First-principles data

formula & space group & case & functional & result & lab value \\
\hline
tetragonal strontium stannate & I4/mcm & at 1.5 GPa & r2SCAN0 & optical absorption threshold at 10 per micron 5.789 eV; optical reflectivity at a wavelength of 589 nm 8.581 %; refractive index n (λ = 589 nm) 1.829; Im(ñ) at 589 nm 0.000; refractive index n (λ = 193 nm) 2.066; Im(ñ) at 193 nm 0.235 & - \\
Al₉Cu₄Pt₂ & P3̄m1 & - & SevenNet-0 (machine-learned potential) & volume per atom 15.4 Å3/atom & - \\
C₄Cl₃CoO₄Ge & R3 & - & HSE06+D3(BJ) & calculated smallest valence-to-conduction band gap at the same k-point 4.666 eV & - \\
Ni₃CaSiGe₃O₁₂ & R3̄ & - & LDA+U & electron band mass 3.85 m_e & - \\
scheelite-type potassium pertechnetate & - & - & PBEsol & static dielectric constant κ 5.8 & - \\
MgCd4Zn3S8 & P3m1 & - & MACE-MPA-0 (machine-learned potential) & shear modulus (VRH average) 19.39 GPa; modulus of elasticity (Hill average) 52.17 GPa; C11 82.43 GPa; C12 44.06 GPa; C13 37.13 GPa; C33 104.9 GPa & - \\
cubic perovskite FeBaO₃ & - & -2.4% uniaxial strain along [111] & PBEsol & volume per atom 11.8 Å3/atom & unstrained FeBaO3 (R3m): volume = 13.08 Å³/atom (293 K, diffraction) \\
Ga₃CuPd₄Ce₂ & P4̄m2 & - & PBEsol & volumetric mass density 9.018 g/cm^3; mean NN distance 2.612 Å; lattice parameter a 4.047 Å; lattice constant c 11.00 Å; mean Ce-site bond distance (CN = 16) 3.269 Å & - \\